Simulation summary

| crystal | symmetry | case | functional | result | expt. |
|---|---|---|---|---|---|
| Cu3As | Pm-3m | - | PBE | atomic volume 13.3 A^3/atom | Cu3As (P-3c1): volume = 13.48 Å³/atom (diffraction) |
| GaAlNP | P3m1, no. 156 | (0001) biaxial strain, ε_∥ = +2%, ε_⊥ = 0 | HSE06 | theoretical electronic band gap 0.17 eV | - |